First-principles data

Formula & Space group & System & Method & Result & experimental value \\
\hline
fcc Au & - & - & DFT-PBEsol & density of states within about 0.2 eV of the Fermi level 0.282 states/eV per atom; mean Fermi velocity 13.42 10⁵ m/s; shear modulus (Hill average) 25.10 GPa; Young's modulus (Hill average) 71.90 GPa; elastic constant C11 195.9 GPa; elastic constant C12 168.0 GPa & shear modulus = 28 GPa (fcc, 293 K), Young's modulus = 79 GPa, C11 = 186 GPa (single crystal, 298 K, adiabatic), C12 = 163.8 GPa (single crystal) \\
SnSi7 & Amm2 & on the lattice of GeSi7 & GFN1-xTB (tight binding) & density of states within about 0.2 eV of the Fermi level 0.039 states/eV per atom & - \\
Mo & Fm-3m & - & DFT (r2SCAN) & density of states within about 0.2 eV of the Fermi level 1.161 states/eV per atom; mean Fermi velocity 5.641 10⁵ m/s & - \\
AlAg & P4/nmm & constrained to the AlCu lattice & DFT-PBEsol & density of states within about 0.2 eV of the Fermi level 0.191 states/eV per atom; mean Fermi velocity 9.909 10⁵ m/s & - \\
BiVP2Br2 & P-6m2 & - & r2SCAN+rVV10 & density of states within about 0.2 eV of the Fermi level 0.475 states/eV per atom & - \\
ordered Mg$_{0.5}$Zn$_{0.5}$Cu$_{3}$ & P4/mmm & under biaxial strain of -0.8% in the (110) plane & DFT-PBEsol & density of states within about 0.2 eV of the Fermi level 0.291 states/eV per atom; energy relative to the unstrained cell 1.350 meV/atom; mean in-plane stress, positive in tension -1.934 GPa & - \\
ZnGePAs & R3m & under biaxial strain of +1% in the (0001) plane & DFT (LDA) & density of states within about 0.2 eV of the Fermi level 0.206 states/eV per atom; mean Fermi velocity 4.567 10⁵ m/s; energy relative to the unstrained cell 2.065 meV/atom; mean in-plane stress, positive in tension 1.536 GPa & - \\
HfMoN$_{2}$ & P-3m1 & under biaxial strain of -2% in the (11-20) plane & DFT-PBE & density of states within about 0.2 eV of the Fermi level 0.303 states/eV per atom; energy relative to the unstrained cell 18.14 meV/atom; mean in-plane stress, positive in tension -13.32 GPa & - \\
CuAsSe$_{2}$ & P-4m2 & - & DFT (LDA) & density of states within about 0.2 eV of the Fermi level 0.360 states/eV per atom; mean Fermi velocity 3.900 10⁵ m/s & - \\
Si4CSn3 & Pm & +1.6% uniaxial strain along [100] & DFT (LDA) & density of states within about 0.2 eV of the Fermi level 0.226 states/eV per atom & - \\
La$_{2}$PtSi$_{6}$ & Amm2 & - & DFT-PBE & density of states within about 0.2 eV of the Fermi level 0.365 states/eV per atom & - \\
Au$_{4}$SnBi & R3 & pressure: 8 GPa & DFT-PBE & density of states within about 0.2 eV of the Fermi level 0.335 states/eV per atom & - \\